First-principles data

| Compound | Space group | Case | Functional | Remark | Result | measured |
|---|---|---|---|---|---|---|
| Ga5AlN6 | P31m | - | r²SCAN | - | volume 11.2 Å³/atom | - |
| 1T-HfS2 | P-3m1 | - | DD-RSH-CAM | - | computed smallest direct gap 2.797 eV | - |
| RuMn | No. 51 | - | HSE06 | - | computed band gap 0.00 eV | - |
| Ti₂SSe₂Te | No. 156 | - | r2SCAN+rVV10 | - | density of states within about 0.2 eV of the Fermi level 0.325 states/eV per atom | - |
| Cd2C | Fm-3m | - | TASK | - | computed band gap 0.00 eV | - |
| Nb₆TiZr₂ | No. 69 | at 9 GPa | PBEsol | - | lowest optical phonon at the zone centre (negative if imaginary) 98.68 cm⁻¹ | - |
| BiTeO | No. 139 | - | PBEsol | - | density of states within about 0.2 eV of the Fermi level 0.144 states/eV per atom; shear modulus (Hill average) 14.31 GPa; Young's modulus (Hill average) 40.20 GPa; elastic constant C11 103.7 GPa; elastic constant C12 69.98 GPa; elastic constant C13 46.44 GPa | - |
| AuVTi₂ | No. 40 | - | HSE06 | - | computed band gap 0.00 eV | - |
| Zn₃Au₄Sc | No. 123 | - | AM05 | - | density of states within about 0.2 eV of the Fermi level 0.331 states/eV per atom | - |
| Sn₄SiGe₃ | No. 8 | +1% uniaxial strain along [001] | r²SCAN | - | energy relative to the unstrained cell 0.880 meV/atom; uniaxial stress, positive in tension 0.981 GPa | - |
| Cs2PuBr6 | P-3m1 | - | PBEsol | doubtful: the gap is so narrow that the bands may be inverted | electron effective mass 2.49 m_e | - |
| AlScBeSe₄ | No. 82 | on the lattice of BeGaAlSe4 | r²SCAN | - | lowest optical phonon at the zone centre (negative if imaginary) 72.88 cm⁻¹; mean electronic relative permittivity 5.993; long-wavelength refractive index (mean over directions) 2.448; birefringence (extraordinary less ordinary index) 0.020 | - |
| Ga₄PN₃ | No. 8 | - | BLYP | doubtful: it includes the strain energy of another functional's geometry | energy of mixing from GaN and GaP in the P63mc structure 217.6 meV/atom | - |
| LaBaBS₄ | No. 12 | - | WC | doubtful: it includes the strain energy of another functional's geometry | formation energy -1.71 eV/atom | - |
| SnSiO₄ | No. 30 | - | HSE06 | - | elastic Debye temperature 534.0 K | - |
| NbMnTe4 | P2/m | - | vdW-DF-cx | - | density of states within about 0.2 eV of the Fermi level 0.575 states/eV per atom; spin polarisation near the Fermi level 21.55 %; largest spin moment on one atom 3.623 μB | - |
| Mg3ZnO4 | Pm-3m | -4.5% uniaxial strain along [111] | LDA (VWN) | - | computed band gap 2.41 eV | - |
| TaWMo4 | Cmmm | -3% biaxial strain in the (010) plane | PBEsol | - | lowest optical phonon at the zone centre (negative if imaginary) 143.7 cm⁻¹ | - |
| Sn₂Mg₂GeO₈ | No. 5 | - | r²SCAN | - | lowest optical phonon at the zone centre (negative if imaginary) 136.8 cm⁻¹; mean electronic relative permittivity 3.407; long-wavelength refractive index (mean over directions) 1.846 | - |
| KSrCO3F | P-6m2 | - | SevenNet-l3i5 (machine-learned potential) | - | volume 16.7 Å³/atom | volume 16.07 Å³/atom (293 K, diffraction) |
| NbVN2 | Imm2 | +1.2% uniaxial strain along [001] | OFR2 | - | density of states within about 0.2 eV of the Fermi level 0.134 states/eV per atom | - |
| GaRbH₄ | No. 216 | +0.5% biaxial strain in the (111) plane | r²SCAN | without LO-TO splitting | highest zone-center phonon 1867 cm-1 | - |
| Sc2ZrRu3Si3 | Amm2 | - | PBEsol | - | volume 15.3 Å³/atom | - |
| InTlNa₂Cl₄ | No. 10 | - | r²SCAN | doubtful | hole mass (harmonic mean over directions) 1.169 m_e | - |
| ZnCd₃S₃Te | No. 6 | +1% biaxial strain in the (010) plane, other dimensions held | HSE06 | - | mean distance to the nearest neighbour 2.504 Å; shortest distance from S to its first shell of neighbours 2.352 Å; longest distance from S to its first shell of neighbours 2.593 Å | - |
| Ag₂BaAs₂ | No. 139 | - | r²SCAN | without LO-TO splitting | highest zone-center phonon 183 cm-1 | - |
| rhombohedral BTO | - | +2.4% biaxial strain in the (0001) plane | PBEsol+U | - | volume 13.2 Å³/atom | unstrained BaTiO3 (R3m): volume 12.84 Å³/atom (diffraction) |
| PbBa₂S₃ | No. 164 | - | PBEsol | without LO-TO splitting | highest zone-center phonon 234 cm-1 | - |
| CaLaNi | I4mm | - | PBEsol | - | lowest optical phonon at the zone centre (negative if imaginary) 74.05 cm⁻¹; resistivity from phonons at 300 K (in the basal plane) 64.55 μΩ cm; resistivity from phonons at 300 K (along c) 108.5 μΩ cm; electron-phonon coupling constant λ 0.663; electrons' mean free path at 300 K 2.172 nm | - |
| ZnNiPdCa₂ | No. 44 | -1.5% biaxial strain in the (001) plane | r²SCAN | without LO-TO splitting | highest zone-center phonon 219 cm-1 | - |
| InZr₃C | No. 221 | - | HSE06 | without LO-TO splitting | highest zone-center phonon 573 cm-1 | - |
| MgZnC2N4 | R-3m | 1 + 1 superlattice | TASK | - | electron effective mass 0.91 m_e | - |